Simulation summary

We ran HSE06 on Cd3Hg2S4Se [I-4m2] and found that its calculated energy gap is 1.01 eV.
We ran vdW-DF3-opt2 on SrCaHgP2 [Cmc21] and found that its calculated energy gap is 0.46 eV.
We ran HSE06 on a MoPd2(001) slab [Cmcm] (11.1 Å film) and found that its calculated energy gap is 0.00 eV.
When an ordered Cd0.25Zn0.75S(010) slab [Cm] (3.9 Å film) is calculated with HSE06, the calculated energy gap is 3.96 eV. In the lab, Cd0.25Zn0.75S (alloy, P63mc) shows a band gap of 3.2 eV (film, optical absorption).
We ran r2SCAN on ordered Ba0.75Ca0.25O [Pm-3m] and found that its calculated energy gap is 2.45 eV.
When a (010) film of AgAlTe2 (about 9 Å thick ({110} on the underlying cubic axes)) is calculated with HSE06, the calculated energy gap is 1.32 eV.
When LuInO3 [Pnma] is calculated with r2SCAN, the calculated energy gap is 3.23 eV.
When a (110) slab of GaNbO4 (gallium niobate) [I41md] (7.0 Å film) is calculated with HSEsol, the calculated energy gap is 4.53 eV.
We ran HSE06 on a Ti8C3N2(110) slab [C2/m] (5.1 Å film) and found that its calculated energy gap is 0.00 eV.
When trirutile-type MgBi2O6 is calculated with evGW0@r2SCAN, the calculated energy gap is 1.19 eV. When MgBi2O6 (P42/mnm) is measured, the optical gap is 1.61 eV (diffuse reflectance).
We ran HSE12s on K2NaScF6 [I4/m] and found that its calculated energy gap is 9.69 eV.
When the (001) surface of VW [Imma] (13.0 Å film) is calculated with PBEsol, the calculated energy gap is 0.00 eV.